Simulation summary

ordered AgTe0.5S0.5 [Pc, monoclinic], neutral F_{i} center, 32-atom cell, from the pure elements by HSE06 hybrid DFT (remark: doubtful: it includes the strain energy of another functional's geometry) → formation enthalpy -0.48 eV
ordered In0.2Ga0.8As [Cm, monoclinic], neutral V_{As} center (site 3 of 5), 30-atom cell by r2SCAN meta-GGA → average nearest-neighbor outward relaxation at the defect site -0.196 Å, maximum change in position of a host atom 0.477 Å
CoPt3 [I4/mmm], (100) surface, 5.7 Å film by GGA-PBEsol → magnetic moment 0.72 μ_B/atom
W5Ti3O16 [P1, triclinic] by GGA-PBEsol → cell volume per atom 9.9 Å³ per atom
beta-beryllium monoxide, Pt_{Be} center, 3.12% Pt by B3LYP → calculated maximum gap around the Fermi energy 2.747 eV, calculated occupied-unoccupied gap 2.590 eV, total magnetic moment per cell 2 μ_B, maximum local spin moment 1.118 μ_B; vs experiment: undoped BeO (wurtzite, P63mc): band gap 10.6 eV
Y2CaAs2 [P4/mbm, tetragonal] by HISS → calculated band-gap energy 0.00 eV
Au2Cs3I [P4/mmm, tetragonal], neutral V_{Cs} center (next to 4 Au, 6 Cs and 4 I), 24-atom cell by r2SCAN meta-GGA (remark: doubtful: the cell, or its vacuum, may be too small for this result) → calculated maximum gap around the Fermi energy 0.445 eV
Cr3V [Cmcm, orthorhombic], (0 0 1)-oriented surface, 4.0 Å film by GGA-PBEsol → E_vac − E_F 4.70 eV
Pb2SnS2Se [P-3m1], (10-10) surface, 10.9 Å film by SevenNet-l3i5 (machine-learned potential) → surface energy 0.25 J/m2
ordered Ga0.7Al0.3 [C2/m, monoclinic] by r2SCAN meta-GGA → E_f 0.12 eV/atom
NiCo3O8 [R-3m, rhombohedral], free-standing 2D crystal, 2 layers by HSE06 hybrid DFT (remark: doubtful) → conduction band minimum below the vacuum level 7.01 eV
zeta′-SnAu5, (10-10)-oriented surface, 4.4 Å film by GGA-PBEsol (remark: doubtful) → density of states N(E) averaged over approximately E_F ± 0.2 eV 0.297 states/eV per atom